DFT results

crystal; space group; case; experimental value; functional; remark; result
Hf2TiV2S10; P-3m1; neutral Ti-on-V antisite, 45-atom cell; -; rVV10; -; "near-Fermi-level density of states (DOS, window half-width ≈ 0.4 eV) 0.363 states/eV per atom; spin polarisation near the Fermi level 64.45 %; net spin magnetisation per cell 5.035 Bohr magnetons; largest atomic spin magnetic moment 1.133 Bohr magnetons"
Ca2Pd3Pt3Al4; Cmmm; -; -; HSEsol; -; volume 17.3 Å^3/atom
FrY2F7; Cmmm; O substituting for F (site 2 of 3), 1 in 21; -; r2SCAN; -; "computed max. energy gap near E_F 4.496 eV; computed HOMO-LUMO energy gap ΔE_HL 1.942 eV"
cubic Y2O3; -; W_{Y} center (site 2 of 2), site fraction 1/16; undoped Y2O3 (cubic, Ia-3): band gap 5.6 eV; HSEsol; -; "computed max. energy gap near E_F 3.471 eV; computed HOMO-LUMO energy gap ΔE_HL 1.746 eV; net spin magnetisation per cell 3 Bohr magnetons"
CaAg2ZnF8; C2/m; (010) facet, film 10.3 angstroms in thickness; -; HSE06; -; near-Fermi-level density of states (DOS, window half-width ≈ 0.2 eV) 0.312 states/eV per atom
SnGe2Si4; C2; B_{Si} center (site 2 of 8), site fraction 1/16; -; r2SCAN; -; substitution energy 1.02 eV
Ba2Sr8Mg; C2/m; -; -; HSE06; doubtful: it includes the strain energy of another functional's geometry; heat of formation 0.04 eV per atom
Ti2ZrMoS8; C2/m; -; -; rVV10; -; heat of formation -1.28 eV per atom
ordered Al0.5In0.5; Pmma; -; -; r2SCAN; -; volume 21.3 Å^3/atom
Pd4Au2Cu5; C2/m; -; -; PBEsol; -; near-Fermi-level density of states (DOS, window half-width ≈ 0.4 eV) 0.451 states/eV per atom
Nb4Mo; I4/m; (110) facet, film 15.4 angstroms in thickness; -; r2SCAN; -; surface energy per unit area 2.50 J/m²
hexagonal delafossite YCuO2; -; Bi_{Cu} center, site fraction 1/8; undoped YCuO2 (phase not stated): optical gap 3.5 eV; r²SCAN+D3(BJ); doubtful: the moment doesn't fit the electron count, so bands are partly filled on this k-mesh; "computed max. energy gap near E_F 0.926 eV; computed HOMO-LUMO energy gap ΔE_HL 0.000 eV"
PtTe2; P63mc; two-dimensional structure, 3L; PtTe2 (layered 1T, P-3m1): band gap 0.5 eV (monolayer, scanning tunneling spectroscopy); HSE06+D3(BJ); -; computed bandgap energy 0.00 eV
Ga4Al2AsSb5; P3m1; Sn_{Sb} center (site 3 of 5), site fraction 1/20; -; HSE06; -; computed HOMO-LUMO energy gap ΔE_HL 0.000 eV
La3RhPt2In3; P-62m; (10-10) facet, film 6.6 angstroms in thickness; -; r2SCAN; -; surface energy per unit area 1.16 J/m²
ordered Hf0.5Zr0.5Ga3; P4/mmm; Sn_{Ga} center (next to 8 Ga and 4 Hf), site fraction 1/24; -; BEEF-vdW; -; near-Fermi-level density of states (DOS, window half-width ≈ 0.4 eV) 0.444 states/eV per atom
Ag4Al2Ga; Pm; -; -; HSE06; -; computed bandgap energy 0.00 eV
SbVO4; P21/c; (001) surface, 7.7 Å film; -; HISS; not the ground state; largest atomic spin magnetic moment 1.575 Bohr magnetons
ordered Cd0.6Zn0.4Te0.2Se0.8; Cm; -; -; PBEsol; -; "Hill-averaged shear modulus G_H 18.82 GPa; VRH-averaged elastic modulus E 50.51 GPa; maximum zone-centre phonon frequency ω_max of the modelled cell 211.1 1/cm; mixing enthalpy with respect to Cm Cd3Zn2Se5 and Cm Cd3Zn2Te5 10.34 meV atom⁻¹; isotropic Poisson ratio (VRH) 0.342; aggregate compressional wave velocity V_P 3.716 km s⁻¹"
HfNbCN; P4mm; P substituting for N (site 1 of 4), 12.5% P; -; r2SCAN; -; near-Fermi-level density of states (DOS, window half-width ≈ 0.4 eV) 0.335 states/eV per atom
CrFeNi6; P4/mmm; neutral Cr-on-Ni antisite (next to 4 Cr and 8 Ni), 32-atom cell, from the pure elements; -; SCAN+rVV10; doubtful: it includes the strain energy of another functional's geometry; E_f 0.99 eV
CaCoSb2; -; thin (101)-oriented layer, ≈8-Å-thick layer with the outermost Sb substituted by Bi, indices in the ordered crystal's lattice basis; -; PBEsol; -; "near-Fermi-level density of states (DOS, window half-width ≈ 0.2 eV) 0.496 states/eV per atom; spin polarisation near the Fermi level -5.90 %; largest atomic spin magnetic moment 0.269 Bohr magnetons"
YRh2PdGa4; R-3m; (11-20) surface, 6.3 Å film; -; PBEsol; -; near-Fermi-level density of states (DOS, window half-width ≈ 0.2 eV) 0.562 states/eV per atom
Ag8In3; C2/m; (110) facet, film 11.2 angstroms in thickness; -; HSE06; -; work function φ 3.98 eV